DFT results

Calculations on rock-salt magnesium selenide in Fm3̄m, #225 with DFT (r2SCAN) yield an orientationally averaged static dielectric constant ε(0) of 17.1, an average polar phonon energy of 39 meV and a mean phonon energy of 21 meV.
With DFT (r2SCAN), we obtain for calcium scandium oxide (CaSc₂O₄) in Pnma, #62 an orientationally averaged static dielectric constant ε(0) of 19.8, an average polar phonon energy of 77 meV and a mean phonon energy of 44 meV.
Calculations on delafossite copper aluminum dioxide in R3̄m, #166 with DFT (r2SCAN) yield an orientationally averaged static dielectric constant ε(0) of 9.0, an average polar phonon energy of 84 meV and a mean phonon energy of 53 meV. When it is measured, the static permittivity is 9.3 (single crystal, in the basal plane, infrared reflectance and fringe fit).
With DFT (r2SCAN), we obtain for YAgO₂ in P6₃/mmc, #194 an orientationally averaged static dielectric constant ε(0) of 9.9, an average polar phonon energy of 60 meV and a mean phonon energy of 35 meV.
Calculations on YInO3 in P63cm with DFT (r2SCAN) yield an orientationally averaged static dielectric constant ε(0) of 12.5, an average polar phonon energy of 67 meV and a mean phonon energy of 40 meV. As measured, it has a static permittivity of 10 (hexagonal, 298 K, impedance analysis).
Calculations on chalcopyrite AgAlS2 in I-42d with DFT (r2SCAN) yield an orientationally averaged static dielectric constant ε(0) of 7.6, an average polar phonon energy of 44 meV and a mean phonon energy of 28 meV.
With DFT (r2SCAN), we obtain for Zn₃BeSe₄ in P4̄3m, #215 an orientationally averaged static dielectric constant ε(0) of 9.0, an average polar phonon energy of 35 meV and a mean phonon energy of 24 meV.
Calculations on β-tellurium(VI) oxide with DFT (r2SCAN) yield an orientationally averaged static dielectric constant ε(0) of 12.3, an average polar phonon energy of 70 meV and a mean phonon energy of 53 meV.
With DFT (r2SCAN), we obtain for magnesium tetraboride (MgB₄) in Pnma, #62 an orientationally averaged static dielectric constant ε(0) of 22.1, an average polar phonon energy of 34 meV and a mean phonon energy of 74 meV.
Calculations on Ca₂HfO₄ in Pbam, #55 with DFT (r2SCAN) yield an orientationally averaged static dielectric constant ε(0) of 16.4, an average polar phonon energy of 70 meV and a mean phonon energy of 41 meV.
Calculations on chalcopyrite silver selenogallate with DFT (r2SCAN) yield an orientationally averaged static dielectric constant ε(0) of 10.6, an average polar phonon energy of 25 meV and a mean phonon energy of 17 meV. Experimentally, AgGaSe2 (I-42d) has a static permittivity of 10.5 (single crystal, along a, unclamped).
Calculations on ScGa3N4 in Cm with DFT (r2SCAN) yield an orientationally averaged static dielectric constant ε(0) of 10.9, an average polar phonon energy of 90 meV and a mean phonon energy of 50 meV.
With DFT (r2SCAN), we obtain for zinc-blende gallium mononitride an orientationally averaged static dielectric constant ε(0) of 10.0, an average polar phonon energy of 91 meV and a mean phonon energy of 52 meV. As measured, it has a static permittivity of 9.4 (zincblende, 300 K).
With DFT (r2SCAN), we obtain for Zn₂SeS in P4̄m2, #115 an orientationally averaged static dielectric constant ε(0) of 9.1, an average polar phonon energy of 36 meV and a mean phonon energy of 23 meV.
Calculations on calcium indium oxide (CaIn₂O₄) in Fd3̄m, #227 with DFT (r2SCAN) yield an orientationally averaged static dielectric constant ε(0) of 9.2, an average polar phonon energy of 69 meV and a mean phonon energy of 39 meV.
Calculations on CdZn₃Se₄ in Amm2, #38 with DFT (r2SCAN) yield an orientationally averaged static dielectric constant ε(0) of 9.6, an average polar phonon energy of 29 meV and a mean phonon energy of 18 meV.
With DFT (r2SCAN), we obtain for high-pressure clinoenstatite (magnesium metasilicate) in C2/c, #15 an orientationally averaged static dielectric constant ε(0) of 7.2, an average polar phonon energy of 86 meV and a mean phonon energy of 62 meV. In experiments on MgSiO3 (phase not stated), the static permittivity is 6 (ceramic, at 1 MHz).
With DFT (r2SCAN), we obtain for Al₄Sb₃As in P4̄3m, #215 an orientationally averaged static dielectric constant ε(0) of 11.3, an average polar phonon energy of 43 meV and a mean phonon energy of 26 meV.
With DFT (r2SCAN), we obtain for 3C-SiC in F-43m an orientationally averaged static dielectric constant ε(0) of 9.8, an average polar phonon energy of 121 meV and a mean phonon energy of 75 meV. Measurements on it find a static permittivity of 9.7 (3C, 300 K).
With DFT (r2SCAN), we obtain for B1 lead monoselenide an orientationally averaged static dielectric constant ε(0) of 172, an average polar phonon energy of 18 meV and a mean phonon energy of 10 meV. In the lab, it shows a static permittivity of 280 (298 K).
With DFT (r2SCAN), we obtain for Al11O15N in P1 an orientationally averaged static dielectric constant ε(0) of 8.7, an average polar phonon energy of 102 meV and a mean phonon energy of 62 meV.
Calculations on zinc-blende ZnSe in F4̄3m, #216 with DFT (r2SCAN) yield an orientationally averaged static dielectric constant ε(0) of 9.5, an average polar phonon energy of 31 meV and a mean phonon energy of 19 meV. In the lab, it shows a static permittivity of 8.7.
With DFT (r2SCAN), we obtain for Sc₄C₃ in I4̄3d, #220 an orientationally averaged static dielectric constant ε(0) of 48.8, an average polar phonon energy of 60 meV and a mean phonon energy of 43 meV.
Calculations on orthorhombic YF3 in Pnma with DFT (r2SCAN) yield an orientationally averaged static dielectric constant ε(0) of 10.7, an average polar phonon energy of 56 meV and a mean phonon energy of 34 meV. Experimentally, it has a static permittivity of 9.723 (along b, 295 K, polarized infrared reflectance).
Calculations on orthorhombic perovskite strontium zirconium trioxide in Pnma, #62 with DFT (r2SCAN) yield an orientationally averaged static dielectric constant ε(0) of 34.6, an average polar phonon energy of 73 meV and a mean phonon energy of 37 meV. In experiments on it, the static permittivity is 32 (orthorhombic perovskite, 300 K, parallel-plate capacitance).
With DFT (r2SCAN), we obtain for monoclinic zinc diarsenide an orientationally averaged static dielectric constant ε(0) of 12.8, an average polar phonon energy of 22 meV and a mean phonon energy of 21 meV. In experiments on ZnAs2 (P21/c), the static permittivity is 15.
With DFT (r2SCAN), we obtain for Ag₂InAlTe₄ in I4̄, #82 an orientationally averaged static dielectric constant ε(0) of 10.7, an average polar phonon energy of 23 meV and a mean phonon energy of 15 meV.
With DFT (r2SCAN), we obtain for monoclinic Ga2S3 in Cc an orientationally averaged static dielectric constant ε(0) of 9.3, an average polar phonon energy of 33 meV and a mean phonon energy of 28 meV. Measurements on Ga2S3 (γ, F-43m) find a static permittivity of 7.5 (298 K, infrared reflectivity).
With DFT (r2SCAN), we obtain for magnesium orthovanadate (Mg₃V₂O₈) in Cmce, #64 an orientationally averaged static dielectric constant ε(0) of 8.7, an average polar phonon energy of 81 meV and a mean phonon energy of 53 meV. Experiment gives it a static permittivity of 9.1 (orthorhombic, ceramic, microwave frequency, sintered at 1050 C).